Computed values

CsFeSnS₃ (space group Fmm2)
functional: DFT (r2SCAN)
net magnetic moment: 0.00 μB per atom

BaGa2Te4 (space group Cccm)
functional: DFT (r2SCAN)
formation energy: -0.95 eV per atom

rhombohedral silver bismuth selenide
functional: optB86b-vdW
calculated band gap: 0.10 eV
experiment: AgBiSe2 (P-3m1): band gap = 0.6 eV (at an unstated temperature)

cobalt(II) oxide (space group R3m)
functional: r²SCAN+U
volume: 11.1 Å³ per atom
experiment: CoO (Fm-3m): volume = 9.68 Å³/atom (diffraction)

Mg5Ir2Pt (space group I41/amd)
functional: DFT (LDA)
reflectance at 58.4 nm by TDDFT: 4.9 %
reflectance at 30.4 nm by TDDFT: 0.39 %
depth of absorption at 58.4 nm by TDDFT: 15.0 nm
depth of absorption at 30.4 nm by TDDFT: 23.6 nm

Li3MnH5 (space group P4/mbm)
functional: DFT (r2SCAN)
volume: 8.1 Å³ per atom

LiRuBrF₅ (space group P4/n)
functional: r²SCAN+rVV10
density: 3.72 g/cm³
energy above competing phases: 39 meV/atom
cohesive energy: 3.84 eV/atom

InMo₃Te₃ (space group P6₃/m)
functional: r²SCAN+rVV10
volume: 25.3 Å³ per atom

CsBaF3 (space group R3c)
functional: DFT (r2SCAN)
volume: 24.9 Å³ per atom

Ba₄P₂Te (space group I-42d)
functional: r²SCAN+rVV10
density: 4.96 g/cm³
cohesive energy: 4.18 eV/atom

Zr₄Co₂In₅ (space group P2/m)
functional: DFT (r2SCAN)
net magnetic moment: 0.00 μB per atom

CsLiHg₂Br₆ (space group P1)
functional: a fit to the RPA's screening (on r²SCAN's bands)
inverse range of the screening: 1.17 Å⁻¹